Calculated properties

Crystal	Symmetry	Case	Method	Remark	Result	expt.
FrCs2I3Br6	C2/m	-	DFT-r2SCAN	-	average Br-site bond length (first coordination sphere) 2.718 Å	-
HfRuIrAl	F-43m, #216	-	MACE-MPA-0 (machine-learned potential)	without LO-TO splitting	maximum zone-center phonon frequency (no LO-TO splitting) 287 cm-1	-
Ca2C4N4SeS3	P1	-	DFT-r2SCAN	doubtful	harmonic mean of the directional hole effective masses 1.421 mₑ	-
Zr2Ti2GeSi	P4mm, #99	+2% equibiaxial strain in (001)	PET-OMat-S (machine-learned potential)	-	strain energy 10.45 meV atom⁻¹; mean in-plane stress σ_∥ (positive = tensile) 4.587 GPa	-
In3Al3Sb2As4	P3m1, #156	-	B1WC	-	atomic volume 27 Å^3/atom	-
NiPtF6	R-3, #148	+1.5% equibiaxial strain in (10-10)	DFT-HSE06	without LO-TO splitting	maximum zone-center phonon frequency (no LO-TO splitting) 638 cm-1	-
Sc2SnTe4	Cmmm, #65	-	LDA+SOC	-	density of states within about 0.2 eV of the Fermi energy 0.417 states/eV per atom	-
Al2SnSe	I-42d	-	r²SCAN+D3(BJ)	-	total (electronic + ionic) dielectric constant 14	-
Sr2CdP2	P3m1, #156	-	PET-OMat-S (machine-learned potential)	-	Hill shear modulus 21.24 GPa; aggregate Young's modulus Y (VRH) 52.68 GPa; second-order elastic constant C11 77.79 GPa; second-order elastic constant C12 25.22 GPa; second-order elastic constant C13 22.12 GPa; second-order elastic constant C33 34.96 GPa	-
RbPN2	Fd-3m, #227	-	PET-OMat-S (machine-learned potential)	-	lowest zone-center optical phonon frequency (negative if imaginary) -39.60 cm-1	-
InAl3Ga3P4Sb3	Cm, #8	-	vdW-DF-C09	doubtful: it includes the strain energy of another functional's geometry	formation energy referenced to the Cm phases of InGa6P4Sb3 and InAl6P4Sb3 2.121 meV atom⁻¹	-
AgAl4	R-3m, #166	under uniaxial strain of +1% in the [11-20] direction	PET-OMAD-S (machine-learned potential)	-	atomic volume 16 Å^3/atom	-
Mg7HgO8	Cmmm	-	EV93	-	harmonic mean of the directional hole effective masses 1.422 mₑ	-
Na4CaSb2	R-3m, #166	-	DFT-HSE06	-	m_e* 0.12 mₑ	-
MnRhPtAl	F-43m, #216	-	rSCAN	-	density of states within about 0.2 eV of the Fermi energy 0.281 states/eV per atom; mean carrier speed at the Fermi energy 6.727 10⁵ m/s; DOS spin polarization near E_F 38.51 %; maximum local spin moment 3.958 μ_B	-
InAl2GaN2Sb2	Pm, #6	-	MS0	-	density of states within about 0.2 eV of the Fermi energy 0.155 states/eV per atom	-
NaH2N	Pmmn, #59	-	AFQMC	-	cohesive energy 3.066 eV per atom	-
HfZrTa2V4Ge4	I4mm	-	MACE-MPA-0 (machine-learned potential)	-	Hill shear modulus 66.64 GPa; aggregate Young's modulus Y (VRH) 177.7 GPa; highest Gamma-point phonon wavenumber of the calculated cell 293.4 cm-1; formation energy referenced to the P4mm phases of HfTaV2Ge2 and ZrTaV2Ge2 -0.576 meV atom⁻¹; Hill-averaged Poisson ratio 0.333; polycrystalline longitudinal elastic wave velocity v_l 5.225 km/s	-
Ge2Si2C	R3m	-1.2% biaxial strain in the (0001) plane	optB88-vdW	-	density of states within about 0.2 eV of the Fermi energy 0.138 states/eV per atom	-
SnSi3	Pmmn, #59	under uniaxial strain of -4.5% in the [010] direction	DFT-HSE06	-	calculated E_g^dir 0.758 eV	-
TaMnIrRh	Pmmm, #47	-	WC	-	calculated band gap 0.0 eV	-
Co5Al2	R-3m, #166	-	DFT-r2SCAN	doubtful; without LO-TO splitting	maximum zone-center phonon frequency (no LO-TO splitting) 388 cm-1	-
ZnTl2SnP4	I-42m	-	MACE-MPA-0 (machine-learned potential)	-	Hill shear modulus 20.93 GPa; aggregate Young's modulus Y (VRH) 56.49 GPa; second-order elastic constant C11 82.52 GPa; second-order elastic constant C12 53.17 GPa; second-order elastic constant C13 54.06 GPa; second-order elastic constant C33 76.27 GPa	-
cobalt disilicide (CoSi2)	I4/mcm, #140	-	SG4	-	atomic volume 12 Å^3/atom	CoSi2 (Fm-3m): volume = 12.87 Å³/atom (diffraction)